Calculated properties

Within PET-OMat-S (machine-learned potential), hexagonal Ta2NbN3 (P-6) is found to have a lowest optical phonon frequency at Γ (imaginary shown as negative) of 154.3 cm^-1. Within DFT-LDA, monoclinic MgSnO2 (Pm) (remark: doubtful: it includes the strain energy of another functional's geometry) is found to have a formation enthalpy of -1.88 eV/atom. orthorhombic MoW2NbC4 (Pmm2) was studied in SCAN, where its D(E) averaged from about 0.2 eV below to about 0.2 eV above EF equals 0.343 states/eV per atom. monoclinic HfZrGe2O8 (P2) was studied in DFT (PBEsol) (remark: doubtful: it includes the strain energy of another functional's geometry), where its formation enthalpy equals -2.55 eV/atom. trigonal MgCdZn4O6 (P3m1) (+1.5% strain applied along the [1-100] axis) was studied in DFT (PBEsol), where its unit-cell edge length a equals 3.318 Å, its cell length c equals 15.99 Å, its ρ_calc equals 5.441 g/cm^3, its mean nearest-neighbour distance equals 1.987 Å, its minimum first-shell distance around O equals 1.953 Å and its distance from oxygen to the furthest atom in its first coordination sphere equals 2.218 Å. Measurements on Mo (Im-3m) find a volume of 15.59 Å³/atom (diffraction). cubic molybdenum (Im-3m) (starting from orthorhombic Fmmm) was studied in revTPSS, where its atomic volume equals 15.6 Å³/atom. orthorhombic chromium trioxide (Ama2) (biaxial ε∥ = +0.8%, (010) plane) was studied in PET-MAD-S 1.6+D3(BJ) (machine-learned potential), where its strain energy equals 0.337 meV/atom and its average in-plane normal stress (+ tensile, − compressive) equals 0.465 GPa. orthorhombic Co2PdNi (Pmmm) was studied in EAM (force field), where its lowest optical phonon frequency at Γ (imaginary shown as negative) equals 115.1 cm^-1. InBN2 (P-6m2) was studied in rev-vdW-DF2, where its atomic volume equals 15.2 Å³/atom. Within DFT-LDA, Mo2Nb2CN3 (I4/mmm) (at 10 GPa) is found to have an atomic volume of 9.9 Å³/atom. rhombohedral K3SI (R3) was studied in WC, where its electron effective mass m* equals 0.38 m0. monoclinic ZrTi3Si3Ge (Pm) (biaxial ε∥ = -1.5%, (010) plane) was studied in PW91, where its calculated Eg equals 0.00 eV. Within PBE+D3(BJ), alpha-Bi2SeO5 (Aem2) (+0.8% biaxial strain in the (001) plane) is found to have a strain energy of 0.499 meV/atom and an average in-plane normal stress (+ tensile, − compressive) of 0.618 GPa. Ti2IrNiSi2 (P21/m) (-1.5% uniaxial strain along [001]) was studied in DFT (PBE) (remark: doubtful: the average over energy may be far from the value at the Fermi level itself, and can even change the other way), where its D(E) averaged from about 0.4 eV below to about 0.4 eV above EF equals 0.679 states/eV per atom. Within DFT (PBEsol), trigonal NaLiS2 (P3m1) (biaxial ε∥ = +1%, (0001) plane) (remark: doubtful: the differences between the cells may be largely numerical noise or rounding) is found to have a harmonic average of the effective mass of holes over crystal directions of 1.309 m0. Ba2GaNbO6 (Pmm2) was studied in PET-OMAD-S (machine-learned potential) (remark: doubtful), where its lowest optical phonon frequency at Γ (imaginary shown as negative) equals 88.13 cm^-1. HfTa2Nb2C5 (Imm2) (+1% biaxial strain in the (001) plane) was studied in PET-OMAD-S (machine-learned potential), where its atomic volume equals 11.3 Å³/atom. Within DFT (PBEsol), Y2ScInN4 (C2/m) (+2.4% uniaxial strain along [001]) (remark: without LO-TO splitting) is found to have a highest-frequency Γ mode without LO–TO splitting of 562 cm^-1. Within r2SCAN meta-GGA, orthorhombic Si4C3Ge (Amm2) (-2% strain applied along the [001] axis) is found to have a unit-cell edge length a of 3.223 Å, a unit cell dimension b of 6.703 Å, a cell length c of 9.251 Å, a ρ_calc of 3.673 g/cm^3, a mean nearest-neighbour distance of 1.953 Å and a minimum first-shell distance around Ge of 2.209 Å. Within DFT (PBE), TiC (P63/mmc) (+1% biaxial strain in the (10-10) plane) is found to have a D(E) averaged from about 0.2 eV below to about 0.2 eV above EF of 0.119 states/eV per atom. WZ gallium arsenide (-2.25% axial strain along [11-20] at fixed cross-section) was studied in r2SCAN meta-GGA, where its lowest optical phonon frequency at Γ (imaginary shown as negative) equals 58.60 cm^-1. cubic Hf4C3N (Pm-3m) was studied in MACE-MPA-0 (machine-learned potential), where its longitudinal acoustic velocity (polycrystalline average) equals 6.760 km s⁻¹, its polycrystalline shear wave velocity equals 4.083 km s⁻¹ and its θD^el equals 583.3 K. monoclinic HfPtSe4 (P2/m) (at 2 GPa) was studied in PBE+D3(BJ), where its distance from platinum to the furthest atom in its first coordination sphere equals 2.584 Å and its relative volume change equals -4.750 %. Within SevenNet-0 (machine-learned potential), trigonal Ti2NbAlC2 (P3m1) is found to have an atomic volume of 13.1 Å³/atom.